DFT results

compound	symmetry	system	method	remark	result	expt.
CuO	Cmce	+2.4% biaxial strain in the (001) plane	LDA	-	D(E) averaged from about 0.2 eV below to about 0.2 eV above E<sub>F</sub> 0.792 states/eV per atom	-
As2 Co1 Eu1 Mn1	No. 119	-	GGA-PBEsol	doubtful	D(E) averaged from about 0.2 eV below to about 0.2 eV above E<sub>F</sub> 0.871 states/eV per atom; spin polarization around the Fermi energy 36.47 %	-
Cd3ZnPbSeTe4	C222	-	HSE06@PBE	-	theoretical lowest direct bandgap 1.245 eV	-
TaHfSe4	P-6m2	on the lattice of TaMoSe4	LDA	-	D(E) averaged from about 0.2 eV below to about 0.2 eV above E<sub>F</sub> 0.602 states/eV per atom	-
Co2 Ge2 Pd4 Si1	No. 6	-	PET-OMat-S (machine-learned potential)	-	lowest zone-center optical phonon frequency (negative if imaginary) 71.63 1/cm	-
GeBi2S2Te2	-	sheet	HSE	-	theoretical band gap E<sub>g</sub> 1.26 eV	-
Pd3Ge2	P-6m2	on the lattice of Ni3Ge2	GGA-PBEsol	-	mean nearest-neighbor separation 2.323 Å; mean Pd-site bond distance (CN = 11) 2.506 Å	-
wurtzite indium(III) phosphide	No. 186	-	LDA	-	theoretical band gap E<sub>g</sub> 0.57 eV	InP (P63mc): band gap 1.42 eV (nanostructure, 300 K, photoluminescence)